DFT results

Q: What does PBEsol give for Ni2Cu3 (I4/mmm) (+3% uniaxial strain along [110])?
A: The cell volume per atom is 11.0 Å3/atom.

Task: estimate the PBE result for C14 HfFe2 (P63/mmc) (at 10 GPa).
Answer: length of lattice vector a 4.842 Å, cell parameter along the c axis 7.889 Å, crystal density 12.04 g/cc, ⟨d$_{NN}$⟩ 2.546 Å, d$_{min}$(Fe–first shell) 2.399 Å and distance from Fe to its farthest first-shell neighbor 2.442 Å
In experiments on HfFe2 (MgZn2 type (C14), P63/mmc) at ambient pressure, a = 4.978, c = 8.137 Å.

Q: What does revPBE give for a sheet of Sc2Se2Te?
A: The calculated electronic band gap is 0.62 eV.

Task: estimate the PBE result for 1T-SnSe2 (P-3m1).
Answer: calculated electronic band gap 0.38 eV
In the lab, it shows a band gap of 1.0 eV.

Q: What does r²SCAN give for HfGe$_{2}$Si$_{3}$N$_{8}$ (No. 5) (biaxially strained by -3% in the (001) plane)?
A: The length of lattice vector a is 9.264 Å, the unit-cell parameter b is 6.438 Å, the cell parameter along the c axis is 6.467 Å, the crystal density is 5.928 g/cc, the ⟨d$_{NN}$⟩ is 1.747 Å and the d$_{min}$(Si–first shell) is 1.685 Å.

Task: estimate the PBE result for Zr5CuPb3 (P63/mcm) (at 2 GPa).
Answer: DOS within ~0.4 eV of E$_{F}$ 0.770 states/eV per atom

Q: What does PBE give for CsBr (No. 221) (lattice parameters set to CsCl values)?
A: The ν$_{H}$ is 0.291, the polycrystalline longitudinal sound velocity is 3.203 km/s, the speed of sound (shear waves, polycrystal) is 1.737 km/s and the Debye temperature derived from elastic moduli is 176.5 K.
Experiment gives unstrained CsBr (CsCl structure, Pm-3m) a Poisson's ratio of 0.266 (293 K, Hill average of single-crystal constants, ultrasonic pulse). Experiment gives unstrained CsBr (CsCl type, Pm-3m) a longitudinal speed of sound of 2.478 km/s (single crystal, 298 K, Hill average of single-crystal constants, ultrasonic pulse) and a transverse speed of sound of 1.413 km/s (single crystal, 286 K, Hill average of single-crystal constants, ultrasonic pulse). Experiment gives unstrained CsBr (Pm-3m) a Debye temperature of 149 K (from elastic constants, ultrasonic elastic constants at low temperature).

Task: estimate the PBEsol result for WNb$_{2}$VO$_{8}$ (No. 6).
Answer: mean distance between the niobium site and the 6 closest atoms 2.033 Å

Q: What does MACE-MPA-0 (machine-learned potential) give for Cu$_{2}$GaScO$_{4}$ (No. 164) (remark: without LO-TO splitting)?
A: The highest optical phonon frequency at Γ is 680 1/cm.

Q: What does PET-MAD-S 1.6 (machine-learned potential) give for NbTi3O8 (C2/m) (+2.4% biaxial strain in the (001) plane)?
A: The cell volume per atom is 10.9 Å3/atom.

Q: What does PBE give for Zr$_{3}$TiN$_{4}$ (No. 47) (+1.6% biaxial strain in (010), no Poisson relaxation)?
A: The DOS within ~0.2 eV of E$_{F}$ is 0.394 states/eV per atom, the E$_{strain}$ is 10.54 meV/atom and the ⟨σ$_{∥}$⟩ (tension positive) is 8.942 GPa.

Q: What does GW (G0W0@PBE) give for Si3Ge2Sn (P3m1) (+1% biaxial strain in the (0001) plane, other dimensions held)?
A: The calculated lowest direct band-gap energy E$_{dir}$ is 0.518 eV.

Task: estimate the PBEsol result for TiW$_{6}$ (No. 69) (biaxially strained by +2.4% in the (001) plane).
Answer: length of lattice vector a 3.224 Å, unit-cell parameter b 4.581 Å, cell parameter along the c axis 30.55 Å, crystal density 16.94 g/cc, ⟨d$_{NN}$⟩ 2.707 Å and d$_{min}$(W–first shell) 2.700 Å

Task: estimate the r²SCAN result for CsCl-type InSb.
Answer: cell volume per atom 26.8 Å3/atom
In the lab, InSb (F-43m) shows a volume of 33.85 Å³/atom (diffraction).

Q: What does PBE give for In$_{2}$Ga$_{3}$P$_{3}$As$_{2}$ (No. 8) (biaxially strained by -2.25% in the (100) plane)?
A: The cell volume per atom is 23.4 Å3/atom.

Q: What does PBE give for Ag2CuSn (P21/m)?
A: The cell volume per atom is 17.9 Å3/atom.

Task: estimate the PBEsol result for rutile-type NiF$_{2}$.
Answer: K$_{0}$ 127 GPa
In the lab, it shows a bulk modulus of 120.7 GPa (adiabatic).

Q: What does PBE give for Cs$_{2}$RbI$_{3}$ (No. 139)?
A: The heat of formation is -1.71 eV/atom.

Q: What does r²SCAN give for Al4Sb3As (P-43m)?
A: The cell volume per atom is 27.8 Å3/atom.

Q: What does r²SCAN give for Ga$_{2}$Se$_{3}$ (No. 167)?
A: The electronic density of states at the Fermi level N(E$_{F}$) is 0.010 states/eV per atom.

Q: What does PBE give for L12 FeNi3 (Pm-3m)?
A: The DOS within ~0.2 eV of E$_{F}$ is 0.736 states/eV per atom, the DOS spin polarization near E$_{F}$ is -57.93 % and the maximum spin magnetic moment on a single atom is 2.867 μB.
As measured, it has an ordered moment of 2.97 μB (for Fe, neutron diffraction).

Task: estimate the LDA result for Na4Br3Cl (Pm-3m) (+2% biaxial strain in the (001) plane).
Answer: m$_{h}$* (harmonic average over directions) 0.937 m0, E$_{strain}$ 3.343 meV/atom and ⟨σ$_{∥}$⟩ (tension positive) 1.165 GPa

Task: estimate the MACE-MPA-0 (machine-learned potential) result for MnFeB$_{8}$ (No. 10) (applied [100]–[010] shear of +0.75%).
Answer: E$_{strain}$ 0.256 meV/atom and shear stress component 1.535 GPa

Task: estimate the PBEsol result for NaAlTe2 (I4/mcm) (+4.5% uniaxial strain along [100]).
Answer: cell volume per atom 28.1 Å3/atom

Q: What does PBE give for Pb$_{5}$SnS$_{4}$Se$_{2}$ (No. 12)?
A: The calculated electronic band gap is 0.28 eV.

Task: estimate the PBE result for a free-standing 2D crystal of LiSbSe$_{2}$ (remark: without LO-TO splitting).
Answer: highest optical phonon frequency at Γ 267 1/cm

Q: What does PBE+D3(BJ) give for Bi$_{3}$SbTe$_{6}$ (No. 160) (biaxially strained by -0.5% in the (001) plane)?
A: The cell volume per atom is 32.9 Å3/atom.

Q: What does PBE give for In2GaAlO4 (P-3m1) (remark: without LO-TO splitting)?
A: The highest optical phonon frequency at Γ is 626 1/cm.

Task: estimate the PBEsol result for Hg$_{6}$SeS$_{2}$Te$_{3}$ (No. 157) (remark: doubtful).
Answer: C$_{44}$ 10.69 GPa, ν$_{H}$ 0.383, polycrystalline longitudinal sound velocity 2.825 km/s, speed of sound (shear waves, polycrystal) 1.229 km/s and Debye temperature derived from elastic moduli 132.4 K

Task: estimate the PBE+D3 result for Cu2PbSnTe4 (I-4).
Answer: cell volume per atom 33.2 Å3/atom

Q: What does PBE give for Cd$_{6}$S$_{5}$Se (No. 156)?
A: The C$_{13}$ is 37.42 GPa, the C$_{33}$ is 85.60 GPa, the C$_{44}$ is 14.33 GPa, the ν$_{H}$ is 0.358, the polycrystalline longitudinal sound velocity is 4.024 km/s and the speed of sound (shear waves, polycrystal) is 1.891 km/s.

Q: What does PBE give for PbSb$_{2}$O$_{6}$ (No. 166) (at a pressure of 1.5 GPa)?
A: The length of lattice vector a is 10.53 Å, the cell parameter along the c axis is 11.24 Å, the crystal density is 7.567 g/cc, the ⟨d$_{NN}$⟩ is 2.061 Å, the d$_{min}$(Pb–first shell) is 2.418 Å and the distance from Pb to its farthest first-shell neighbor is 2.823 Å.